DFT results

We ran r2SCAN meta-GGA on CaHfN$_{2}$ [I4$_{1}$/amd, no. 141] and found that its theoretical density is 7.960 g/cc, its avg. NN distance r$_{NN}$ is 2.214 angstrom, its lattice parameter a is 4.654 angstrom, its unit-cell parameter c is 9.499 angstrom and its average distance from the Ca site to its 6 nearest neighbors is 2.416 angstrom.
When Pt12FeNi2 [I4/m] is calculated with DFT (PBEsol), the ΔH$_{f}$ is -0.07 eV per atom.
We ran r2SCAN meta-GGA on Pd4PtSe [C2/m] and found that its lattice parameter a is 9.215 angstrom, its unit-cell parameter b is 4.381 angstrom, its unit-cell parameter c is 5.437 angstrom, its theoretical density is 12.58 g/cc, its avg. NN distance r$_{NN}$ is 2.563 angstrom and its β (conventional cell) is 122.7 degrees.
When C$_{6}$H$_{6}$N$_{2}$O$_{2}$Te [P-1, no. 2] (at 1 GPa) is calculated with r2SCAN+D4+SOC, the computed bandgap energy is 2.22 eV.
We ran DFT (PBEsol) on Au2ZnGeS4 [No. 31] and found that its electron effective mass is 0.32 m0.
When Ti$_{5}$CrMn$_{6}$ [Immm, no. 71] is calculated with vdW-DF-C09, the volume per atom is 12.4 A^3/atom.
We ran HSE06 hybrid DFT on Sr$_{3}$Ga$_{3}$Ge$_{2}$TaO$_{14}$ [P321, no. 150] (remark: doubtful) and found that its harmonic average of the effective mass of holes over crystal directions is 3.108 m0.
When Sn3Br2I4 [P-3m1] (at 4 GPa) is calculated with vdW-DF-cx, the computed bandgap energy is 1.36 eV.
When D022 VAl$_{3}$ [I4/mmm, no. 139] is calculated with HISS, the computed bandgap energy is 0.00 eV.
When K$_{3}$AlF$_{6}$ [I4/m, no. 87] is calculated with GW (G0W0 from HSE06), the computed bandgap energy is 11.20 eV.
We ran r2SCAN meta-GGA on CsK4LiBi2 [P3m1] and found that its ΔH$_{f}$ is -0.46 eV per atom.
When Be$_{8}$CoIrAl$_{2}$ [P-4m2, no. 115] (+1% uniaxial strain parallel to [100]) is calculated with DFT (PBEsol), the volume per atom is 9.1 A^3/atom.
We ran B3PW91 on SrMnSb2 [P4/nmm] and found that its net magnetic moment μ is 0.00 μB per atom.
When SiSn [F-43m] is calculated with r2SCAN meta-GGA, the ΔH$_{f}$ is 0.15 eV per atom.
When PbSn$_{2}$Se$_{3}$ [Immm, no. 71] (+2.25% equibiaxial strain in (001), other strain components zero) is calculated with DFT (PBEsol), the computed bandgap energy is 0.00 eV.
We ran DFT (PBEsol) on CaAgGa$_{3}$ [I-4m2, no. 119] and found that its bulk modulus is 67 GPa.
When AcFeO6I [P312] is calculated with SevenNet-0 (machine-learned potential), the G$_{Hill}$ is 38.60 GPa, the VRH Young's modulus is 103.1 GPa, the elastic tensor component C$_{11}$ is 169.5 GPa, the elastic tensor component C$_{12}$ is 96.91 GPa, the elastic tensor component C$_{13}$ is 71.98 GPa and the elastic tensor component C$_{33}$ is 134.7 GPa.
When Nb2RuIrO8 [Imm2] is calculated with r2SCAN+SOC, the largest atomic spin magnetic moment is 0.715 μ_B and the maximum absolute local orbital moment is 0.048 μ_B.
When Ga4Te2SeS [R3m] is calculated with rVV10, the ΔH$_{f}$ is -0.44 eV per atom.
We ran DFT (PBEsol) on V$_{2}$Ni [I4/mcm, no. 140] and found that its volume per atom is 12.4 A^3/atom.
When Nb$_{3}$Ru$_{4}$Ag [I4/mmm, no. 139] is calculated with PET-OMat-S (machine-learned potential), the G$_{Hill}$ is 68.50 GPa, the VRH Young's modulus is 185.4 GPa, the elastic tensor component C$_{11}$ is 334.6 GPa, the elastic tensor component C$_{12}$ is 137.7 GPa, the elastic tensor component C$_{13}$ is 169.4 GPa and the elastic tensor component C$_{33}$ is 275.3 GPa.
We ran DFT (PBEsol) on HP-clinoenstatite MgSiO$_{3}$ (+2% equibiaxial strain in (100), other strain components zero) and found that its 50th-percentile optical transition energy is 11.91 eV, its elastic strain energy is 6.591 meV/atom and its average in-plane normal stress (+ tensile, − compressive) is 5.360 GPa.
We ran DFT (PBEsol) on Ge$_{2}$SnS$_{3}$ [Pmmn, no. 59] and found that its ΔH$_{f}$ is -0.32 eV per atom.
When ordered HfV$_{3}$Si$_{0.5}$Ge$_{1.5}$ [C2, no. 5] is calculated with r2SCAN meta-GGA, the mean density of states in a window of roughly ±0.4 eV centred on E$_{F}$ is 0.815 states/eV per atom.
We ran r2SCAN meta-GGA on TiO$_{2}$(B) (under uniaxial strain of +1% in the [100] direction, other dimensions fixed) and found that its elastic strain energy is 0.928 meV/atom and its σ$_{uniaxial}$ (tensile > 0) is 2.992 GPa.
We ran r2SCANh on ScOI [C2/m] (-3% biaxial strain in the (100) plane) and found that its computed bandgap energy is 2.86 eV.
We ran r2SCAN meta-GGA on Sr$_{5}$N$_{2}$SeS [Cm, no. 8] and found that its harmonic average of the effective mass of holes over crystal directions is 2.037 m0.
When Li$_{4}$CdN$_{2}$ [C2/m, no. 12] (+2.4% equibiaxial strain in (0001), other strain components zero) is calculated with r2SCAN meta-GGA, the lowest photon energy hν with α ≥ 10 μm⁻¹ is 2.264 eV, the reflectivity R(λ = 589 nm) is 27.87 %, the real refractive index (589 nm) is 3.219, the real refractive index (193 nm) is 1.415 and the optical constant k at λ = 193 nm is 1.143.
When Zr$_{2}$NbMn$_{2}$ [Immm, no. 71] is calculated with BEEF-vdW, the mean density of states in a window of roughly ±0.2 eV centred on E$_{F}$ is 0.921 states/eV per atom.
When CaNiGa$_{6}$ [P4/mmm, no. 123] is calculated with HSE06 hybrid DFT, the volume per atom is 17.9 A^3/atom.
We ran HSE06 hybrid DFT on Ta$_{3}$Ni [Pm-3n, no. 223] and found that its Voigt-Reuss-Hill Poisson ratio ν$_{VRH}$ is 0.294, its polycrystalline longitudinal sound velocity is 4.788 km s⁻¹, its transverse elastic wave velocity in the polycrystal is 2.585 km s⁻¹ and its Debye temperature from elastic constants is 339.1 K.
We ran DFT (PBEsol) on Co$_{2}$C [Pnnm, no. 58] and found that its lattice parameter a is 4.296 angstrom, its unit-cell parameter b is 4.317 angstrom, its unit-cell parameter c is 2.843 angstrom, its theoretical density is 8.179 g/cc and its avg. NN distance r$_{NN}$ is 1.878 angstrom. When Co2C (Pnnm) is measured, a = 4.465 Å (powder, on the paper's own axes) and the density is 7.651 g/cm³ (X-ray).